Task: estimate the HSE06 result for Au4Sc [#87] (remark: doubtful: it includes the strain energy of another functional's geometry).
Answer: enthalpy of formation -0.6 eV per atom
In experiments on it, the formation enthalpy is -286.5 kJ/mol (high-temperature direct synthesis calorimetry).